rhombohedral Ti3S3Se2Te (R3, No. 146)
functional: r2SCAN+D3(BJ)
volume: 21 Å³/atom

tetragonal Ta2Se (P4/nmm, No. 129), ε_[100] = +2.4%, uniaxial
functional: rVV10
volume: 20 Å³/atom
experimental value: unstrained Ta2Se (P4/nmm): volume = 18.67 Å³/atom (diffraction)

rhombohedral BaPbF6 (R-3, No. 148), [1-100], [0001] shear strain component = +4.5%
functional: r²SCAN
mean distance to the nearest neighbour: 2.167 Å
shortest distance from Ba to its first shell of neighbours: 2.792 Å
longest distance from Ba to its first shell of neighbours: 2.948 Å

tetragonal ordered Ge0.5Si2Sn0.5C2 (I-4, No. 82)
functional: r²SCAN
remark: doubtful
hole mass (harmonic mean over directions): 0.685 m_e

monoclinic MgBi2S6 (C2/m, No. 12)
functional: B1WC
calculated band gap: 1.3 eV

monoclinic SiO2 (P2_1/c, No. 14), (001) plane strained biaxially by -0.8%
functional: PET-OMAD-S (machine-learned potential)
volume: 15 Å³/atom
experimental value: unstrained SiO2 (P3121): volume = 12.58 Å³/atom (diffraction)

tetragonal Fe3CoMn2 (P4/mmm, No. 123), pressurized to 5 GPa
functional: SevenNet-l3i5 (machine-learned potential)
lowest optical phonon at the zone centre (negative if imaginary): 91.13 cm⁻¹

zinc-blende ZnSe, ε_[110] = +0.5%, uniaxial
functional: r²SCAN
volume: 23 Å³/atom
experimental value: unstrained ZnSe (F-43m): volume = 22.76 Å³/atom (diffraction)